Crystal & Functional & Theoretical direct gap E$_g$,dir [eV] & measured \\
\hline
cubic perovskite potassium tantalate & HSE06 & 4.163 & smallest direct gap 4.15 eV (295 K, spectroscopic ellipsometry) \\